DFT results

| Compound | Space group | Functional | Result | experimental value |
|---|---|---|---|---|
| SrGeTeO6 | P312 | r2SCAN+rVV10 | enthalpy of formation -2.0 eV atom⁻¹ | - |
| F3ORu | C2 | DFT-r2SCAN | highest magnetic moment on any atom 1.17 Bohr magnetons; magnetization 0.00 T; E(lowest non-FM order) − E(FM) -242 meV per magnetic atom | - |
| uranium tin nitride U3SnN | Pm-3m | DFT-r2SCAN | V/N 23 A^3/atom | - |
| AlAsO4 (aluminum orthoarsenate) | I-4 | r2SCAN0 | enthalpy of formation -2.2 eV atom⁻¹ | AlAsO4 (P3121): formation enthalpy = -1431.1 kJ/mol (298.15 K) |
| BiF5 | I4/m | DFT-r2SCAN | calculated electronic band gap 2.8 eV | - |
| platinum indium arsenide Pt5InAs | P4/mmm | DFT-PBE | enthalpy of formation -0.2 eV atom⁻¹ | - |
| α-germanium(II) sulfide | - | DFT-r2SCAN | clamped-ion permittivity ε∞ computed with the r2SCAN functional 10.64 | electronic permittivity = 14.8 (along c) |
| rubidium gold iodide RbAuI3 | I4/mmm | r2SCAN+rVV10 | D_calc 5.55 g/cm^3; decomposition energy (negative if stable) 10 meV per atom; cohesive energy 2.55 eV atom⁻¹ | - |
| titanium platinum silicide TiPtSi | Pnma | DFT-PBE | calculated electronic band gap 0.0 eV | - |
| BaCuAs | P63/mmc | r2SCAN+rVV10 | magnetization M 0.0 Bohr magnetons per atom | - |
| lithium cobalt fluoride LiCo2F7 | C2/c | r2SCAN+U | magnetization M 0.0 Bohr magnetons per atom | - |
| Li2CrCl4 | C2/m | r2SCAN+rVV10 | D_calc 2.57 g/cm^3; decomposition energy (negative if stable) 7 meV per atom; cohesive energy 3.58 eV atom⁻¹ | - |